formula	symmetry	system	theory	result	observed
LiAg₂Al intermetallic	P4/mmm	biaxial ε∥ = +1%, (001) plane	BLYP	cell volume per atom 17.3 A^3/atom	unstrained LiAg2Al (Fm-3m): volume 15.74 Å³/atom (diffraction)
α-alane	-	-2% [0001] uniaxial strain	DFT (LDA)	E_strain 1.139 meV atom⁻¹; uniaxial tensile stress (negative in compression) -2.288 GPa	-